Computed values

* alpha-Ti3AlC2: rVV10 E_f -0.73 eV/atom
* phenacite-type Li2WO4: r2SCAN E_f -2.40 eV/atom [measured: formation enthalpy = -1604 kJ/mol (trigonal)]
* D022 VPt3: revPBE+D3 E_f -0.47 eV/atom [measured: formation enthalpy = -110 kJ/mol, or -0.284 eV/atom (direct synthesis calorimetry at 1473 K)]
* orthorhombic ScSI [#59]: MS2 E_f -1.77 eV/atom
* hexagonal CuSe: PBE E_f -0.13 eV/atom [measured: formation enthalpy = -39.6 kJ/mol (at 298 K, by calorimetry)]
* tetragonal cesium palladium selenide Cs2PdSe8 [#142]: r²SCAN-L E_f -0.56 eV/atom
* B20 CoSi [P213]: revTPSS E_f -0.73 eV/atom [measured: formation enthalpy = -100.8 kJ/mol (298 K)]
* cubic intermetallic UAl3 [#221]: r2SCAN E_f -0.30 eV/atom [measured: formation enthalpy = -114.3 kJ/mol, or -0.2962 eV/atom]
* B20 FeSi: optB88-vdW E_f -0.40 eV/atom [measured: formation enthalpy = -80.3 kJ/mol (298 K)]
* NaCl-type KH: B3LYP E_f -0.31 eV/atom [measured: formation enthalpy = -57.8 kJ/mol (298 K, standard heat of formation)]
* monoclinic Li2WO3(TeO3) [#14]: r2SCAN E_f -2.01 eV/atom
* cubic VO: r²SCAN+rVV10 E_f -2.28 eV/atom [measured: formation enthalpy = -431.8 kJ/mol (face-centred cubic, 298 K)]
* cubic Heusler Ni2MnGa: HSE06 E_f -0.47 eV/atom [measured: formation enthalpy = -119 kJ/mol (give or take 0.04, by high-temperature direct reaction calorimetry)]
* cubic nickel silicide Ni3Si [#221]: optB88-vdW E_f -0.39 eV/atom [measured: formation enthalpy = -35.5 kcal/mol (β', cubic)]
* C15 ScNi2: r²SCAN+rVV10 E_f -0.49 eV/atom [measured: formation enthalpy = -129 kJ/mol (powder, direct synthesis calorimetry)]
* full-Heusler Ru2VGe: revPBE E_f -0.34 eV/atom